First-principles data

With GGA-PBEsol, we obtain for Ru4IrRhSi2 (P-4m2) a V/N of 13.4 A^3/atom.
Calculations on TiAl2 (Cmmm) (at 1.5 GPa) with CHGNet 0.3.0 (machine-learned potential) yield a V/N of 15.7 A^3/atom. When TiAl2 (Cmmm) at ambient pressure is measured, the volume is 16.09 Å³/atom (diffraction).
Calculations on Ga5N3P2 (#160) with SevenNet-l3i5 (machine-learned potential) yield a V/N of 15.1 A^3/atom.
Calculations on bismuth diselenide (#12) with GFN1-xTB (tight binding) yield a V/N of 23.6 A^3/atom.
With EAM (force field), we obtain for Ni3Cu7 intermetallic (#12) a V/N of 11.7 A^3/atom.
With LDA, we obtain for Ca4Au4Si3Ge (#146) a V/N of 21.5 A^3/atom.
Calculations on K4TlInCl6 (C2/m) (+1.5% biaxial strain in the (010) plane) with r²SCAN yield a V/N of 32.3 A^3/atom.
Calculations on the sodium aluminum sulfide NaAlS2 (#164) with GGA-PBEsol yield a V/N of 17.8 A^3/atom.